First-principles data

compound	symmetry	system	method	volume [Å³/atom]	measured
Ga$_5$N$_3$As$_2$	R3m	-	HSE06 hybrid DFT	15.5	-
NbVF$_6$	I4/mmm	biaxially strained by +4.5% in the (001) plane	HSE06 hybrid DFT	18.0	-
Ta$_4$Mo	C2/m	-	optB86b-vdW	17.4	-
WRh$_3$	I4/mmm	at 5 GPa	optB86b-vdW	13.9	WRh3 (P63/mmc) at ambient pressure: volume 14.00 Å³/atom (diffraction)
Sc$_3$Ru$_2$Ga	P4/mmm	-	HSE12s	17.1	-
VSn	P2$_1$3	-	LAK	18.3	-
Al$_4$N$_3$P	Cm	-	PET-OMat-S (machine-learned potential)	12.8	-
gamma-iron disilicide	-	biaxially strained by +2.4% in the (001) plane	DFT-LDA	12.7	unstrained FeSi2 (P4/mmm): volume 12.88 Å³/atom (diffraction)
K2Li2SnTe4	Fmm2	+1.2% biaxial strain in the (001) plane	DFT (PBEsol)	31.3	-
Cu4Si	I4/m	+1.5% uniaxial strain along [001]	HISS	12.0	-
In$_3$Ga$_3$SeS$_2$Te$_3$	P1	-	rVV10	29.1	-
BiInO$_3$ (bismuth indate)	Cm	-	DFT-LDA	15.5	BiInO3 (Pna21): volume 13.99 Å³/atom (diffraction)
monoclinic barium carbonate	-	at 12 GPa	r2SCAN meta-GGA	11.7	BaCO3 (Pnma) at ambient pressure: volume 15.19 Å³/atom (diffraction)
ScRhNi2	P4/mmm	-	r2SCAN meta-GGA	13.3	-
TiWCAs	P-6m2	-	r2SCAN-L	13.3	-
TiMo$_3$	Immm	-	HSE06 hybrid DFT	15.3	-